Simulation summary

When Zr4SiO10 (R-3m, #166) is calculated with SevenNet-l3i5 (machine-learned potential), the shear modulus (VRH average) is 53.50 GPa, the Young's modulus (Voigt–Reuss–Hill average) is 149.2 GPa, the C11 is 292.3 GPa, the C12 is 203.0 GPa, the C13 is 201.2 GPa and the C33 is 318.7 GPa.
We ran PBE+D3(BJ) on VSe2 (P-3m1, #164) (+2.25% (0001) biaxial strain, out-of-plane dimension fixed) and found that its nearest-neighbor distance averaged over all atoms is 2.487 Å, its min. Se–1NN distance is 2.487 Å and its largest Se–ligand distance in the first coordination shell is 2.487 Å.
We ran vdW-DF on Ti3ReS8 (P-6m2, #187) (P = 0.5 GPa) and found that its N(E) within ~0.4 eV of EF is 0.386 states/eV per atom.
When ordered PbZr0.5Ti0.5O3 (Pmm2, #25) is calculated with SevenNet-0 (machine-learned potential), the V/N is 14.5 Å3/atom.
When Ga4C (R-3m, #166) (under biaxial strain of +0.5% in the (0001) plane) is calculated with DFT-PBEsol, the N(E) within ~0.4 eV of EF is 0.261 states/eV per atom.
When LuFe2Pb2 (I4/mmm, #139) is calculated with MS2, the N(E) within ~0.2 eV of EF is 0.664 states/eV per atom, the spin polarisation of the electronic states near the Fermi level is -12.53 % and the largest on-site spin moment is 2.424 Bohr magnetons.
When Ca2Zn3Se2Te3 (R3m, #160) is calculated with DFT-PBE, the calculated direct band gap is 0.593 eV.
We ran DFT-PBE on ordered Ge0.5Si0.5O2 (Cmmm, #65) (under biaxial strain of -0.75% in the (001) plane) (remark: without LO-TO splitting) and found that its highest Γ-point phonon frequency is 868 cm-1.
When a two-dimensional crystal of In5GaS6 is calculated with DFT-r2SCAN (remark: doubtful), the electron affinity (EA) is 4.38 eV.
We ran DFT (LDA) on PdSO (R3m, #160) and found that its calculated direct band gap is 0.749 eV.
When Ag3In (P-3m1, #164) (under biaxial strain of +1.2% in the (0001) plane) is calculated with DFT (LDA), the V/N is 17.8 Å3/atom. When unstrained Ag3In (Pm-3m) is measured, the volume is 17.79 Å³/atom (diffraction).
When Ga2AlSb3 (Imm2, #44) (-3% strain along [100], no Poisson relaxation) is calculated with PET-OMat-S (machine-learned potential), the strain-induced change in total energy is 8.247 meV atom⁻¹ and the axial stress under uniaxial loading (tensile positive) is -2.958 GPa.